Within DFT (r2SCAN), SnVO4 (tin vanadium oxide) (space group Cmmm) (remark: without scattering by spins) is found to have a κL along a at 300 K (BTE, r2SCAN) of 18.96 W m⁻¹ K⁻¹, a lattice contribution to the thermal conductivity along b at 300 K (Boltzmann transport, r2SCAN meta-GGA) of 12.56 W m⁻¹ K⁻¹, a lattice thermal conductivity along the c axis at 300 K (BTE, r2SCAN) of 23.57 W m⁻¹ K⁻¹, a mean κ_lat at 300 K with no phonon–isotope scattering (r2SCAN phonon BTE) of 18.63 W m⁻¹ K⁻¹ and a lattice contribution to the thermal conductivity at 300 K, maximized over direction (Boltzmann equation, r2SCAN functional) of 23.57 W m⁻¹ K⁻¹.
Ba3AlP3 (barium aluminum phosphide) (space group Cmce) was studied in DFT (r2SCAN), where its κL along a at 300 K (BTE, r2SCAN) equals 1.30 W m⁻¹ K⁻¹, its lattice contribution to the thermal conductivity along b at 300 K (Boltzmann transport, r2SCAN meta-GGA) equals 1.44 W m⁻¹ K⁻¹, its lattice thermal conductivity along the c axis at 300 K (BTE, r2SCAN) equals 1.54 W m⁻¹ K⁻¹, its phonon mean free path at which the normalized cumulative κL reaches 0.5 (BTE with r2SCAN, T = 300 K) equals 37.3 nm, its mean κ_lat at 300 K with no phonon–isotope scattering (r2SCAN phonon BTE) equals 1.43 W m⁻¹ K⁻¹ and its τ_4ph⁻¹/τ_tot⁻¹ for heat-carrying modes (r2SCAN-BTE, T = 300 K) equals 7.3 %.
Ge8Se7S (space group P-1) was studied in r2SCAN+rVV10, where its κL along a at 300 K (BTE, r2SCAN) equals 5.72 W m⁻¹ K⁻¹, its lattice contribution to the thermal conductivity along b at 300 K (Boltzmann transport, r2SCAN meta-GGA) equals 5.67 W m⁻¹ K⁻¹, its lattice thermal conductivity along the c axis at 300 K (BTE, r2SCAN) equals 2.01 W m⁻¹ K⁻¹, its phonon mean free path at which the normalized cumulative κL reaches 0.5 (BTE with r2SCAN, T = 300 K) equals 35.7 nm, its mean κ_lat at 300 K with no phonon–isotope scattering (r2SCAN phonon BTE) equals 3.86 W m⁻¹ K⁻¹ and its τ_4ph⁻¹/τ_tot⁻¹ for heat-carrying modes (r2SCAN-BTE, T = 300 K) equals 9.0 %.
tetragonal zircon BiVO4 (space group I4_1/amd) was studied in DFT (r2SCAN), where its κL along a at 300 K (BTE, r2SCAN) equals 1.60 W m⁻¹ K⁻¹, its lattice contribution to the thermal conductivity along b at 300 K (Boltzmann transport, r2SCAN meta-GGA) equals 1.60 W m⁻¹ K⁻¹, its lattice thermal conductivity along the c axis at 300 K (BTE, r2SCAN) equals 2.50 W m⁻¹ K⁻¹, its phonon mean free path at which the normalized cumulative κL reaches 0.5 (BTE with r2SCAN, T = 300 K) equals 3.9 nm, its mean κ_lat at 300 K with no phonon–isotope scattering (r2SCAN phonon BTE) equals 1.90 W m⁻¹ K⁻¹ and its τ_4ph⁻¹/τ_tot⁻¹ for heat-carrying modes (r2SCAN-BTE, T = 300 K) equals 17.8 %. Experiment gives BiVO4 (C2/c) a thermal conductivity of 1.74 W/(m K) (polycrystal, 96% dense, 295 K, laser flash diffusivity with DSC heat capacity).
Within DFT (r2SCAN), half-Heusler HfPdSn is found to have a κL along a at 300 K (BTE, r2SCAN) of 15.42 W m⁻¹ K⁻¹, a lattice contribution to the thermal conductivity along b at 300 K (Boltzmann transport, r2SCAN meta-GGA) of 15.42 W m⁻¹ K⁻¹, a lattice thermal conductivity along the c axis at 300 K (BTE, r2SCAN) of 15.42 W m⁻¹ K⁻¹, a phonon mean free path at which the normalized cumulative κL reaches 0.5 (BTE with r2SCAN, T = 300 K) of 61.1 nm, a mean κ_lat at 300 K with no phonon–isotope scattering (r2SCAN phonon BTE) of 16.09 W m⁻¹ K⁻¹ and a τ_4ph⁻¹/τ_tot⁻¹ for heat-carrying modes (r2SCAN-BTE, T = 300 K) of 4.4 %.
beta-GeS2 (space group P2_1/c) was studied in r2SCAN+rVV10, where its κL along a at 300 K (BTE, r2SCAN) equals 1.69 W m⁻¹ K⁻¹, its lattice contribution to the thermal conductivity along b at 300 K (Boltzmann transport, r2SCAN meta-GGA) equals 1.64 W m⁻¹ K⁻¹, its lattice thermal conductivity along the c axis at 300 K (BTE, r2SCAN) equals 0.53 W m⁻¹ K⁻¹, its phonon mean free path at which the normalized cumulative κL reaches 0.5 (BTE with r2SCAN, T = 300 K) equals 16.0 nm, its mean κ_lat at 300 K with no phonon–isotope scattering (r2SCAN phonon BTE) equals 1.33 W m⁻¹ K⁻¹ and its τ_4ph⁻¹/τ_tot⁻¹ for heat-carrying modes (r2SCAN-BTE, T = 300 K) equals 17.3 %.
BaP4Te2 (space group Pnma) was studied in r2SCAN+rVV10, where its κL along a at 300 K (BTE, r2SCAN) equals 0.92 W m⁻¹ K⁻¹, its lattice contribution to the thermal conductivity along b at 300 K (Boltzmann transport, r2SCAN meta-GGA) equals 4.86 W m⁻¹ K⁻¹, its lattice thermal conductivity along the c axis at 300 K (BTE, r2SCAN) equals 0.94 W m⁻¹ K⁻¹, its phonon mean free path at which the normalized cumulative κL reaches 0.5 (BTE with r2SCAN, T = 300 K) equals 18.0 nm, its mean κ_lat at 300 K with no phonon–isotope scattering (r2SCAN phonon BTE) equals 2.27 W m⁻¹ K⁻¹ and its τ_4ph⁻¹/τ_tot⁻¹ for heat-carrying modes (r2SCAN-BTE, T = 300 K) equals 12.4 %.
HgZnTeSe (space group R3m) was studied in r2SCAN+rVV10, where its κL along a at 300 K (BTE, r2SCAN) equals 1.66 W m⁻¹ K⁻¹, its lattice contribution to the thermal conductivity along b at 300 K (Boltzmann transport, r2SCAN meta-GGA) equals 1.66 W m⁻¹ K⁻¹, its lattice thermal conductivity along the c axis at 300 K (BTE, r2SCAN) equals 0.91 W m⁻¹ K⁻¹, its phonon mean free path at which the normalized cumulative κL reaches 0.5 (BTE with r2SCAN, T = 300 K) equals 11.5 nm, its mean κ_lat at 300 K with no phonon–isotope scattering (r2SCAN phonon BTE) equals 1.42 W m⁻¹ K⁻¹ and its τ_4ph⁻¹/τ_tot⁻¹ for heat-carrying modes (r2SCAN-BTE, T = 300 K) equals 37.2 %.
NdMoO4 (space group C2/c) was studied in DFT (r2SCAN) (remark: without scattering by spins), where its κL along a at 300 K (BTE, r2SCAN) equals 3.24 W m⁻¹ K⁻¹, its lattice contribution to the thermal conductivity along b at 300 K (Boltzmann transport, r2SCAN meta-GGA) equals 2.90 W m⁻¹ K⁻¹, its lattice thermal conductivity along the c axis at 300 K (BTE, r2SCAN) equals 3.49 W m⁻¹ K⁻¹, its mean κ_lat at 300 K with no phonon–isotope scattering (r2SCAN phonon BTE) equals 3.36 W m⁻¹ K⁻¹ and its lattice contribution to the thermal conductivity at 300 K, maximized over direction (Boltzmann equation, r2SCAN functional) equals 3.89 W m⁻¹ K⁻¹.
Within DFT (r2SCAN), Cu2Ta4O11 (copper tantalum oxide) (space group C2/c) is found to have a κL along a at 300 K (BTE, r2SCAN) of 1.22 W m⁻¹ K⁻¹, a lattice contribution to the thermal conductivity along b at 300 K (Boltzmann transport, r2SCAN meta-GGA) of 1.24 W m⁻¹ K⁻¹, a lattice thermal conductivity along the c axis at 300 K (BTE, r2SCAN) of 1.99 W m⁻¹ K⁻¹, a phonon mean free path at which the normalized cumulative κL reaches 0.5 (BTE with r2SCAN, T = 300 K) of 2.2 nm, a mean κ_lat at 300 K with no phonon–isotope scattering (r2SCAN phonon BTE) of 1.52 W m⁻¹ K⁻¹ and a τ_4ph⁻¹/τ_tot⁻¹ for heat-carrying modes (r2SCAN-BTE, T = 300 K) of 22.5 %.
Within DFT (r2SCAN), RbCuHfSe3 (rubidium copper hafnium selenide) (space group P2_1/m) is found to have a κL along a at 300 K (BTE, r2SCAN) of 0.77 W m⁻¹ K⁻¹, a lattice contribution to the thermal conductivity along b at 300 K (Boltzmann transport, r2SCAN meta-GGA) of 2.25 W m⁻¹ K⁻¹, a lattice thermal conductivity along the c axis at 300 K (BTE, r2SCAN) of 0.85 W m⁻¹ K⁻¹, a phonon mean free path at which the normalized cumulative κL reaches 0.5 (BTE with r2SCAN, T = 300 K) of 18.7 nm, a mean κ_lat at 300 K with no phonon–isotope scattering (r2SCAN phonon BTE) of 1.40 W m⁻¹ K⁻¹ and a τ_4ph⁻¹/τ_tot⁻¹ for heat-carrying modes (r2SCAN-BTE, T = 300 K) of 12.1 %.
NaScSi2O6 pyroxene was studied in DFT (r2SCAN), where its κL along a at 300 K (BTE, r2SCAN) equals 3.92 W m⁻¹ K⁻¹, its lattice contribution to the thermal conductivity along b at 300 K (Boltzmann transport, r2SCAN meta-GGA) equals 3.75 W m⁻¹ K⁻¹, its lattice thermal conductivity along the c axis at 300 K (BTE, r2SCAN) equals 6.55 W m⁻¹ K⁻¹, its phonon mean free path at which the normalized cumulative κL reaches 0.5 (BTE with r2SCAN, T = 300 K) equals 10.2 nm, its mean κ_lat at 300 K with no phonon–isotope scattering (r2SCAN phonon BTE) equals 4.75 W m⁻¹ K⁻¹ and its τ_4ph⁻¹/τ_tot⁻¹ for heat-carrying modes (r2SCAN-BTE, T = 300 K) equals 13.6 %.
ordered InSe0.75S0.25 (space group P6_3mc) was studied in r2SCAN+rVV10, where its κL along a at 300 K (BTE, r2SCAN) equals 11.09 W m⁻¹ K⁻¹, its lattice contribution to the thermal conductivity along b at 300 K (Boltzmann transport, r2SCAN meta-GGA) equals 11.09 W m⁻¹ K⁻¹, its lattice thermal conductivity along the c axis at 300 K (BTE, r2SCAN) equals 0.85 W m⁻¹ K⁻¹, its phonon mean free path at which the normalized cumulative κL reaches 0.5 (BTE with r2SCAN, T = 300 K) equals 79.9 nm, its mean κ_lat at 300 K with no phonon–isotope scattering (r2SCAN phonon BTE) equals 7.82 W m⁻¹ K⁻¹ and its τ_4ph⁻¹/τ_tot⁻¹ for heat-carrying modes (r2SCAN-BTE, T = 300 K) equals 14.7 %.
Within DFT (r2SCAN), RbZnAuS2 (rubidium zinc gold sulfide) (space group Cmme) is found to have a κL along a at 300 K (BTE, r2SCAN) of 1.22 W m⁻¹ K⁻¹, a lattice contribution to the thermal conductivity along b at 300 K (Boltzmann transport, r2SCAN meta-GGA) of 0.43 W m⁻¹ K⁻¹, a lattice thermal conductivity along the c axis at 300 K (BTE, r2SCAN) of 1.10 W m⁻¹ K⁻¹, a phonon mean free path at which the normalized cumulative κL reaches 0.5 (BTE with r2SCAN, T = 300 K) of 4.4 nm, a mean κ_lat at 300 K with no phonon–isotope scattering (r2SCAN phonon BTE) of 0.93 W m⁻¹ K⁻¹ and a τ_4ph⁻¹/τ_tot⁻¹ for heat-carrying modes (r2SCAN-BTE, T = 300 K) of 22.7 %.
RaSrMgP2 (radium strontium magnesium phosphide) (space group Cmc2_1) was studied in r2SCAN+rVV10, where its κL along a at 300 K (BTE, r2SCAN) equals 3.15 W m⁻¹ K⁻¹, its lattice contribution to the thermal conductivity along b at 300 K (Boltzmann transport, r2SCAN meta-GGA) equals 1.16 W m⁻¹ K⁻¹, its lattice thermal conductivity along the c axis at 300 K (BTE, r2SCAN) equals 2.14 W m⁻¹ K⁻¹, its phonon mean free path at which the normalized cumulative κL reaches 0.5 (BTE with r2SCAN, T = 300 K) equals 33.9 nm, its mean κ_lat at 300 K with no phonon–isotope scattering (r2SCAN phonon BTE) equals 2.16 W m⁻¹ K⁻¹ and its τ_4ph⁻¹/τ_tot⁻¹ for heat-carrying modes (r2SCAN-BTE, T = 300 K) equals 4.8 %.
ordered Sn0.75Ge0.25O2 (space group Immm) was studied in DFT (r2SCAN), where its κL along a at 300 K (BTE, r2SCAN) equals 34.51 W m⁻¹ K⁻¹, its lattice contribution to the thermal conductivity along b at 300 K (Boltzmann transport, r2SCAN meta-GGA) equals 22.19 W m⁻¹ K⁻¹, its lattice thermal conductivity along the c axis at 300 K (BTE, r2SCAN) equals 22.99 W m⁻¹ K⁻¹, its phonon mean free path at which the normalized cumulative κL reaches 0.5 (BTE with r2SCAN, T = 300 K) equals 65.4 nm, its mean κ_lat at 300 K with no phonon–isotope scattering (r2SCAN phonon BTE) equals 27.66 W m⁻¹ K⁻¹ and its τ_4ph⁻¹/τ_tot⁻¹ for heat-carrying modes (r2SCAN-BTE, T = 300 K) equals 3.2 %.
Within r2SCAN+rVV10, CsNaTiO3 (cesium sodium titanium oxide) (space group Cmcm) is found to have a κL along a at 300 K (BTE, r2SCAN) of 5.01 W m⁻¹ K⁻¹, a lattice contribution to the thermal conductivity along b at 300 K (Boltzmann transport, r2SCAN meta-GGA) of 2.57 W m⁻¹ K⁻¹, a lattice thermal conductivity along the c axis at 300 K (BTE, r2SCAN) of 8.33 W m⁻¹ K⁻¹, a phonon mean free path at which the normalized cumulative κL reaches 0.5 (BTE with r2SCAN, T = 300 K) of 16.9 nm, a mean κ_lat at 300 K with no phonon–isotope scattering (r2SCAN phonon BTE) of 5.32 W m⁻¹ K⁻¹ and a τ_4ph⁻¹/τ_tot⁻¹ for heat-carrying modes (r2SCAN-BTE, T = 300 K) of 11.0 %.
RbAgHfTe3 (rubidium silver hafnium telluride) (space group P2_1/m) was studied in r2SCAN+rVV10, where its κL along a at 300 K (BTE, r2SCAN) equals 0.60 W m⁻¹ K⁻¹, its lattice contribution to the thermal conductivity along b at 300 K (Boltzmann transport, r2SCAN meta-GGA) equals 1.64 W m⁻¹ K⁻¹, its lattice thermal conductivity along the c axis at 300 K (BTE, r2SCAN) equals 0.75 W m⁻¹ K⁻¹, its phonon mean free path at which the normalized cumulative κL reaches 0.5 (BTE with r2SCAN, T = 300 K) equals 23.1 nm, its mean κ_lat at 300 K with no phonon–isotope scattering (r2SCAN phonon BTE) equals 1.07 W m⁻¹ K⁻¹ and its τ_4ph⁻¹/τ_tot⁻¹ for heat-carrying modes (r2SCAN-BTE, T = 300 K) equals 9.0 %.
Within DFT (r2SCAN), dolomite-type MgSn(BO3)2 is found to have a κL along a at 300 K (BTE, r2SCAN) of 17.65 W m⁻¹ K⁻¹, a lattice contribution to the thermal conductivity along b at 300 K (Boltzmann transport, r2SCAN meta-GGA) of 17.65 W m⁻¹ K⁻¹, a lattice thermal conductivity along the c axis at 300 K (BTE, r2SCAN) of 12.16 W m⁻¹ K⁻¹, a phonon mean free path at which the normalized cumulative κL reaches 0.5 (BTE with r2SCAN, T = 300 K) of 58.6 nm, a mean κ_lat at 300 K with no phonon–isotope scattering (r2SCAN phonon BTE) of 16.56 W m⁻¹ K⁻¹ and a τ_4ph⁻¹/τ_tot⁻¹ for heat-carrying modes (r2SCAN-BTE, T = 300 K) of 3.1 %.
Within r2SCAN+rVV10, CdGaSbS (space group R3m) is found to have a κL along a at 300 K (BTE, r2SCAN) of 12.75 W m⁻¹ K⁻¹, a lattice contribution to the thermal conductivity along b at 300 K (Boltzmann transport, r2SCAN meta-GGA) of 12.75 W m⁻¹ K⁻¹, a lattice thermal conductivity along the c axis at 300 K (BTE, r2SCAN) of 10.86 W m⁻¹ K⁻¹, a phonon mean free path at which the normalized cumulative κL reaches 0.5 (BTE with r2SCAN, T = 300 K) of 130.4 nm, a mean κ_lat at 300 K with no phonon–isotope scattering (r2SCAN phonon BTE) of 12.39 W m⁻¹ K⁻¹ and a τ_4ph⁻¹/τ_tot⁻¹ for heat-carrying modes (r2SCAN-BTE, T = 300 K) of 18.6 %.
Within DFT (r2SCAN), SrCa2UN4 (strontium calcium uranium nitride) (space group Fmm2) is found to have a κL along a at 300 K (BTE, r2SCAN) of 6.03 W m⁻¹ K⁻¹, a lattice contribution to the thermal conductivity along b at 300 K (Boltzmann transport, r2SCAN meta-GGA) of 7.70 W m⁻¹ K⁻¹, a lattice thermal conductivity along the c axis at 300 K (BTE, r2SCAN) of 5.87 W m⁻¹ K⁻¹, a phonon mean free path at which the normalized cumulative κL reaches 0.5 (BTE with r2SCAN, T = 300 K) of 76.0 nm, a mean κ_lat at 300 K with no phonon–isotope scattering (r2SCAN phonon BTE) of 6.56 W m⁻¹ K⁻¹ and a τ_4ph⁻¹/τ_tot⁻¹ for heat-carrying modes (r2SCAN-BTE, T = 300 K) of 11.8 %.
2H-WS2 (space group P63/mmc) was studied in r2SCAN+rVV10, where its κL along a at 300 K (BTE, r2SCAN) equals 201.44 W m⁻¹ K⁻¹, its lattice contribution to the thermal conductivity along b at 300 K (Boltzmann transport, r2SCAN meta-GGA) equals 201.44 W m⁻¹ K⁻¹, its phonon mean free path at which the normalized cumulative κL reaches 0.5 (BTE with r2SCAN, T = 300 K) equals 373.0 nm, its mean κ_lat at 300 K with no phonon–isotope scattering (r2SCAN phonon BTE) equals 185.30 W m⁻¹ K⁻¹, its τ_4ph⁻¹/τ_tot⁻¹ for heat-carrying modes (r2SCAN-BTE, T = 300 K) equals 4.6 % and its lattice contribution to the thermal conductivity at 300 K, maximized over direction (Boltzmann equation, r2SCAN functional) equals 201.44 W m⁻¹ K⁻¹. Experimentally, it has a thermal conductivity of 124 W/(m K) (in the basal plane, 295 K).
Within DFT (r2SCAN), Be2SnSiP4 (space group I-4) is found to have a κL along a at 300 K (BTE, r2SCAN) of 46.24 W m⁻¹ K⁻¹, a lattice contribution to the thermal conductivity along b at 300 K (Boltzmann transport, r2SCAN meta-GGA) of 46.24 W m⁻¹ K⁻¹, a lattice thermal conductivity along the c axis at 300 K (BTE, r2SCAN) of 36.88 W m⁻¹ K⁻¹, a phonon mean free path at which the normalized cumulative κL reaches 0.5 (BTE with r2SCAN, T = 300 K) of 511.4 nm, a mean κ_lat at 300 K with no phonon–isotope scattering (r2SCAN phonon BTE) of 47.48 W m⁻¹ K⁻¹ and a τ_4ph⁻¹/τ_tot⁻¹ for heat-carrying modes (r2SCAN-BTE, T = 300 K) of 5.0 %.
Within DFT (r2SCAN), Cd2MoO4(SeO3) (space group P2_1) is found to have a κL along a at 300 K (BTE, r2SCAN) of 0.87 W m⁻¹ K⁻¹, a lattice contribution to the thermal conductivity along b at 300 K (Boltzmann transport, r2SCAN meta-GGA) of 0.77 W m⁻¹ K⁻¹, a lattice thermal conductivity along the c axis at 300 K (BTE, r2SCAN) of 0.92 W m⁻¹ K⁻¹, a phonon mean free path at which the normalized cumulative κL reaches 0.5 (BTE with r2SCAN, T = 300 K) of 11.6 nm, a mean κ_lat at 300 K with no phonon–isotope scattering (r2SCAN phonon BTE) of 0.86 W m⁻¹ K⁻¹ and a τ_4ph⁻¹/τ_tot⁻¹ for heat-carrying modes (r2SCAN-BTE, T = 300 K) of 27.8 %.
Within DFT (r2SCAN), InGa2AlO6 (indium gallium aluminum oxide) (space group C2/c) is found to have a κL along a at 300 K (BTE, r2SCAN) of 10.39 W m⁻¹ K⁻¹, a lattice contribution to the thermal conductivity along b at 300 K (Boltzmann transport, r2SCAN meta-GGA) of 12.34 W m⁻¹ K⁻¹, a lattice thermal conductivity along the c axis at 300 K (BTE, r2SCAN) of 16.61 W m⁻¹ K⁻¹, a phonon mean free path at which the normalized cumulative κL reaches 0.5 (BTE with r2SCAN, T = 300 K) of 117.9 nm, a mean κ_lat at 300 K with no phonon–isotope scattering (r2SCAN phonon BTE) of 13.24 W m⁻¹ K⁻¹ and a τ_4ph⁻¹/τ_tot⁻¹ for heat-carrying modes (r2SCAN-BTE, T = 300 K) of 3.6 %.
GeSe2 (space group I-42d) was studied in DFT (r2SCAN), where its κL along a at 300 K (BTE, r2SCAN) equals 3.42 W m⁻¹ K⁻¹, its lattice contribution to the thermal conductivity along b at 300 K (Boltzmann transport, r2SCAN meta-GGA) equals 3.42 W m⁻¹ K⁻¹, its lattice thermal conductivity along the c axis at 300 K (BTE, r2SCAN) equals 4.57 W m⁻¹ K⁻¹, its phonon mean free path at which the normalized cumulative κL reaches 0.5 (BTE with r2SCAN, T = 300 K) equals 29.2 nm, its mean κ_lat at 300 K with no phonon–isotope scattering (r2SCAN phonon BTE) equals 3.93 W m⁻¹ K⁻¹ and its τ_4ph⁻¹/τ_tot⁻¹ for heat-carrying modes (r2SCAN-BTE, T = 300 K) equals 13.9 %.
Within DFT (r2SCAN), LaSeF (space group P6_3/mmc) is found to have a κL along a at 300 K (BTE, r2SCAN) of 5.31 W m⁻¹ K⁻¹, a lattice contribution to the thermal conductivity along b at 300 K (Boltzmann transport, r2SCAN meta-GGA) of 5.31 W m⁻¹ K⁻¹, a lattice thermal conductivity along the c axis at 300 K (BTE, r2SCAN) of 4.91 W m⁻¹ K⁻¹, a phonon mean free path at which the normalized cumulative κL reaches 0.5 (BTE with r2SCAN, T = 300 K) of 18.3 nm, a mean κ_lat at 300 K with no phonon–isotope scattering (r2SCAN phonon BTE) of 5.28 W m⁻¹ K⁻¹ and a τ_4ph⁻¹/τ_tot⁻¹ for heat-carrying modes (r2SCAN-BTE, T = 300 K) of 13.8 %.
W5N6 (tungsten nitride) (space group P6_3/mcm) was studied in DFT (r2SCAN) (remark: without scattering by electrons; metallic, and in good metals electrons carry most of the heat; the lattice part leaves out scattering by electrons, so may be too high), where its κL along a at 300 K (BTE, r2SCAN) equals 59.23 W m⁻¹ K⁻¹, its lattice contribution to the thermal conductivity along b at 300 K (Boltzmann transport, r2SCAN meta-GGA) equals 59.23 W m⁻¹ K⁻¹, its lattice thermal conductivity along the c axis at 300 K (BTE, r2SCAN) equals 44.73 W m⁻¹ K⁻¹, its mean κ_lat at 300 K with no phonon–isotope scattering (r2SCAN phonon BTE) equals 68.12 W m⁻¹ K⁻¹ and its lattice contribution to the thermal conductivity at 300 K, maximized over direction (Boltzmann equation, r2SCAN functional) equals 59.23 W m⁻¹ K⁻¹.
ErOI (space group P4/nmm) was studied in r2SCAN+rVV10, where its κL along a at 300 K (BTE, r2SCAN) equals 9.09 W m⁻¹ K⁻¹, its lattice contribution to the thermal conductivity along b at 300 K (Boltzmann transport, r2SCAN meta-GGA) equals 9.09 W m⁻¹ K⁻¹, its lattice thermal conductivity along the c axis at 300 K (BTE, r2SCAN) equals 0.68 W m⁻¹ K⁻¹, its phonon mean free path at which the normalized cumulative κL reaches 0.5 (BTE with r2SCAN, T = 300 K) equals 15.5 nm, its mean κ_lat at 300 K with no phonon–isotope scattering (r2SCAN phonon BTE) equals 6.30 W m⁻¹ K⁻¹ and its τ_4ph⁻¹/τ_tot⁻¹ for heat-carrying modes (r2SCAN-BTE, T = 300 K) equals 10.5 %.
K2CuP (potassium copper phosphide) (space group Cmcm) was studied in DFT (r2SCAN), where its κL along a at 300 K (BTE, r2SCAN) equals 1.72 W m⁻¹ K⁻¹, its lattice contribution to the thermal conductivity along b at 300 K (Boltzmann transport, r2SCAN meta-GGA) equals 1.52 W m⁻¹ K⁻¹, its lattice thermal conductivity along the c axis at 300 K (BTE, r2SCAN) equals 2.00 W m⁻¹ K⁻¹, its phonon mean free path at which the normalized cumulative κL reaches 0.5 (BTE with r2SCAN, T = 300 K) equals 9.8 nm, its mean κ_lat at 300 K with no phonon–isotope scattering (r2SCAN phonon BTE) equals 1.76 W m⁻¹ K⁻¹ and its τ_4ph⁻¹/τ_tot⁻¹ for heat-carrying modes (r2SCAN-BTE, T = 300 K) equals 15.8 %.
Within DFT (r2SCAN), wurtzite-derived Zn3MoN4 is found to have a κL along a at 300 K (BTE, r2SCAN) of 30.37 W m⁻¹ K⁻¹, a lattice contribution to the thermal conductivity along b at 300 K (Boltzmann transport, r2SCAN meta-GGA) of 28.99 W m⁻¹ K⁻¹, a lattice thermal conductivity along the c axis at 300 K (BTE, r2SCAN) of 35.11 W m⁻¹ K⁻¹, a phonon mean free path at which the normalized cumulative κL reaches 0.5 (BTE with r2SCAN, T = 300 K) of 221.2 nm, a mean κ_lat at 300 K with no phonon–isotope scattering (r2SCAN phonon BTE) of 33.86 W m⁻¹ K⁻¹ and a τ_4ph⁻¹/τ_tot⁻¹ for heat-carrying modes (r2SCAN-BTE, T = 300 K) of 7.0 %.
Within r2SCAN+rVV10, HgCd2Se3 (mercury cadmium selenide) (space group Cc) is found to have a κL along a at 300 K (BTE, r2SCAN) of 0.72 W m⁻¹ K⁻¹, a lattice contribution to the thermal conductivity along b at 300 K (Boltzmann transport, r2SCAN meta-GGA) of 0.64 W m⁻¹ K⁻¹, a lattice thermal conductivity along the c axis at 300 K (BTE, r2SCAN) of 0.76 W m⁻¹ K⁻¹, a phonon mean free path at which the normalized cumulative κL reaches 0.5 (BTE with r2SCAN, T = 300 K) of 7.0 nm, a mean κ_lat at 300 K with no phonon–isotope scattering (r2SCAN phonon BTE) of 0.71 W m⁻¹ K⁻¹ and a τ_4ph⁻¹/τ_tot⁻¹ for heat-carrying modes (r2SCAN-BTE, T = 300 K) of 36.9 %.